DFT results

Q: What does DFT (PBEsol) give for Au2In (P63/mmc)?
A: The DOS within ~0.2 eV of E_F is 0.245 states/eV per atom.

Task: estimate the HSE06@PBE result for rhombohedral Cd2SnGeO6 (R3, no. 146) (on the lattice of Zn2SnGeO6).
Answer: theoretical minimum vertical band gap 3.350 eV

Q: What does SevenNet-l3i5 (machine-learned potential) give for Sr2PbHfO6 (Fm-3m)?
A: The lowest q = 0 optical phonon frequency ν_opt (minus sign if imaginary) is -173.6 cm⁻¹.

Q: What does RPBE give for TiO2 (P3121) (+3.6% biaxial strain in the (0001) plane)?
A: The theoretical band-gap energy is 3.3 eV.
Experiment gives unstrained TiO2 (phase not stated) a band gap of 3.0 eV (298 K).

Q: What does DFT (PBE) give for tetragonal Ba3Ru2O7 (I4/mmm, no. 139) (on the lattice of Sr3Ru2O7)?
A: The average nearest-neighbor distance is 2.131 angstrom and the average distance from the Ba site to the atoms in its nearest-neighbour shell is 2.753 angstrom.

Q: What does LDA (VWN) give for CsCl-type SbIn?
A: The DOS within ~0.2 eV of E_F is 0.596 states/eV per atom, the average v_F is 11.36 10⁵ m/s, the direction-averaged Drude plasma frequency is 9.193 eV and the orientationally averaged ρλ figure of merit is 7.233 10⁻¹⁶ Ω m².

Q: What does DFT (PBEsol) give for high quartz (SiO2) (+2.4% biaxial strain in the (0001) plane)?
A: The mean in-plane normal stress in the tension-positive convention is 3.397 GPa.

Q: What does DFT (PBE) give for tetragonal CrMnP (P4/nmm, no. 129)?
A: The mean atomic volume is 12 A^3/atom.

Task: estimate the DFT (PBE) result for Th2S3-type Ti2O3 (+1% biaxial strain in the (001) plane).
Answer: longest O–X distance (X = first-shell neighbor) 2.202 angstrom and out-of-plane strain ε_⊥ for the (001) orientation -0.747 %

Q: What does rev-vdW-DF2 give for BN (Fmm2) (-1% uniaxial strain along [010]) (remark: without LO-TO splitting)?
A: The maximum zone-center phonon frequency (no LO-TO splitting) is 1347 cm⁻¹.
Experiment gives unstrained BN (hexagonal, AA' stacking, P63/mmc) a highest zone-centre phonon of 1367 cm⁻¹ (infrared spectroscopy).

Q: What does MACE-MPA-0 (machine-learned potential) give for Cs2SnI6 double perovskite (+1% biaxial strain in the (110) plane, other dimensions held)?
A: The energy difference ΔE with respect to the unstrained lattice is 0.597 meV per atom and the mean in-plane normal stress in the tension-positive convention is 0.192 GPa.

Q: What does r2SCAN meta-GGA give for orthorhombic ordered In0.75Ga0.25P (Amm2, no. 38)?
A: The theoretical minimum vertical band gap is 0.970 eV.
When In0.75Ga0.25P (P63mc) is measured, the band gap is 1.6 eV (nanostructure, 10 K, photoluminescence assigned to band-to-band emission).

Task: estimate the DFT-LDA result for cubic SrSe (Fm-3m, no. 225) (+3.6% shear strain between [001] and [110]).
Answer: lowest q = 0 optical phonon frequency ν_opt (minus sign if imaginary) 141.3 cm⁻¹, relative permittivity ε_r (electronic contribution, averaged over directions) 5.573 and directionally averaged long-wavelength refractive index 2.361
In the lab, unstrained SrSe (Fm-3m) shows a refractive index of 2.22 (at 589 nm). In the lab, unstrained SrSe (rock-salt, Fm-3m) shows an electronic permittivity of 4.8.

Q: What does LAK give for tetragonal LaOCl (P4/nmm, no. 129) (remark: doubtful)?
A: The directional harmonic mean hole mass ⟨1/m_h*⟩⁻¹ is 1.835 m_e.

Task: estimate the r2SCAN meta-GGA result for B2 TiRu (Pm-3m) (+1.6% biaxial strain in the (110) plane).
Answer: lowest q = 0 optical phonon frequency ν_opt (minus sign if imaginary) 211.1 cm⁻¹

Q: What does DFT (PBEsol) give for orthorhombic MnNiF4 (Cmmm, no. 65) (+1% biaxial strain in the (001) plane)?
A: The unit-cell parameter a is 6.739 angstrom, the b-axis lattice constant is 6.790 angstrom, the unit cell dimension c is 3.117 angstrom, the density ρ is 4.416 g/cc, the average nearest-neighbor distance is 2.028 angstrom and the d_min(Ni–first shell) is 2.012 angstrom.